Al3NPAs (Imm2) / PET-OMat-S (machine-learned potential) / volume per atom 17.4 Å³ per atom
KHCl2 (R-3m) / DFT-HSE06 / volume per atom 31.5 Å³ per atom
ordered AlAs0.8Sb0.2 (Imm2) / HISS / volume per atom 23.8 Å³ per atom
ordered In0.25Al0.75Se (P63mc) / r²SCAN+D3(BJ) / volume per atom 26.0 Å³ per atom
SrIn2O4 (Pnma), +1.2% uniaxial strain along [001] / DFT-r2SCAN / volume per atom 13.4 Å³ per atom [experiment: unstrained SrIn2O4 (Pnma): volume 13.10 Å³/atom (diffraction)]
ScIr2In (P4/mmm) / PET-OMat-S (machine-learned potential) / volume per atom 16.9 Å³ per atom
CrB-type ZrSi / HISS / volume per atom 17.3 Å³ per atom [experiment: volume 17.49 Å³/atom (diffraction)]
Bi2Se2IBr (Pm), +0.8% [001] uniaxial strain / HSE06+D3 / volume per atom 34.7 Å³ per atom
Ba2Zn3Ga (Pmm2) / DFT-PBEsol / volume per atom 27.1 Å³ per atom
SbTe5 (P2/m), +2% (001) biaxial strain / OFR2 / volume per atom 32.2 Å³ per atom
zinc-blende GaN (F-43m), -2.4% biaxial strain in the (001) plane / GFN1-xTB (tight binding) / volume per atom 12.6 Å³ per atom [experiment: unstrained GaN (P63mc): volume 11.52 Å³/atom (diffraction)]
PbTe (P63/mmc), +1.2% (11-20) biaxial strain / GFN1-xTB (tight binding) / volume per atom 30.3 Å³ per atom [experiment: unstrained PbTe (Fm-3m): volume 33.36 Å³/atom (120 K, diffraction)]